Simulation summary

- TiO(OH) (Pmn2<sub>1</sub>): r²SCAN+U net magnetic moment 0.00 μB/atom
- Lu<sub>2</sub>BiO<sub>2</sub> (I4/mmm): r2SCAN density 10.33 g/cm³, energy above competing phases -50 meV/atom, cohesive energy 6.19 eV/atom, states at Fermi level 0.11 per eV per atom
- MnF4 (I4/mmm): r²SCAN+U largest atomic moment 2.32 μB, magnetisation 0.00 T, lead of parallel spins over the best other order -19.7 meV per magnetic atom
- NaNiMnF6 (P1): r²SCAN+U calculated least direct gap 1.67 eV
- CsMgF<sub>3</sub> (Pm-3m): HSE06 calculated band gap 9.20 eV
- Bi2GaAlO6 (Cm): HSE06 calculated band gap 3.23 eV
- HfIBr (Pnma): r²SCAN+rVV10 net magnetic moment 0.00 μB/atom
- Bi3O4Cl (C2/c): HSE06 calculated least direct gap 3.63 eV
- CaReO<sub>3</sub> (Pnma): r2SCAN density 7.79 g/cm³, energy above competing phases 28 meV/atom, cohesive energy 5.94 eV/atom
- LaPt<sub>2</sub>Si (Cmcm), compare: mixture: BEEF-vdW against the same mixture energy in BEEF-vdW above the mixture of its competing phases -32 meV per atom
- KBa<sub>2</sub>SnS<sub>4</sub>Cl (I4/mcm): PBE formation energy -1.55 eV/atom
- delafossite AgFeO2 (R-3m): HSE06 formation energy -1.13 eV/atom
- VMnCo<sub>2</sub> (Fm-3m): r2SCAN formation energy -0.21 eV/atom
- cubic MgZrF<sub>6</sub>: PBEsol density 2.99 g/cm³
- Na5Te3 (I4/m): HSE06 calculated band gap 0.29 eV
- KSr2SbI2 (P-3m1): r2SCAN calculated band gap 1.70 eV
- GeSi<sub>2</sub>O<sub>6</sub> (C2): r2SCAN calculated band gap 5.49 eV
- LiLaTiO<sub>4</sub> (P4/nmm): r²SCAN+rVV10 formation energy -3.36 eV/atom
- rutile PdF2 (P42/mnm): HSE06 formation energy -1.39 eV/atom; vs measured: formation enthalpy -495 kJ/mol, or -1.71 eV per atom (at 298 K, by solution calorimetry)
- Ni<sub>2</sub>FeOF<sub>5</sub> (P-42<sub>1</sub>m): r²SCAN+U density 4.72 g/cm³, energy above competing phases 29 meV/atom
- MgCdS<sub>2</sub> (F-43m): HSE06 with spin-orbit coupling calculated band gap 3.01 eV
- LiFe<sub>3</sub>O<sub>2</sub>F<sub>6</sub> (P-42<sub>1</sub>m): r²SCAN+U net magnetic moment 0.00 μB/atom
- Li4Sr3Si2N6 (C2/m): r2SCAN density 3.92 g/cm³, cohesive energy 4.39 eV/atom
- CoAuSb<sub>2</sub> (P-3m1): r2SCAN formation energy -0.01 eV/atom
- Mg2HfO4 (Imma): r²SCAN+rVV10 net magnetic moment 0.00 μB/atom
- KAgO (I4/mmm): r²SCANh calculated band gap 2.69 eV
- LiTaMoO<sub>6</sub> (Cm): r2SCAN density 5.66 g/cm³, energy above competing phases 90 meV/atom, cohesive energy 6.06 eV/atom
- Cs<sub>3</sub>MoO<sub>3</sub> (P-1): r2SCAN net magnetic moment 0.00 μB/atom
- CsYS<sub>4</sub> (P4/nbm): HSE06 calculated least direct gap 2.23 eV
- Li<sub>9</sub>La<sub>2</sub>Ge<sub>4</sub> (C2/m), spin polarization neglected: r²SCAN+rVV10 volume 19.2 Å³/atom
- Cr<sub>3</sub>F<sub>7</sub> (P2<sub>1</sub>/m): r²SCAN+U largest atomic moment 2.92 μB, magnetisation 0.00 T, lead of parallel spins over the best other order -60.9 meV per magnetic atom
- CsLaCd<sub>3</sub>Te<sub>5</sub> (R3m): HSE06 calculated band gap 1.86 eV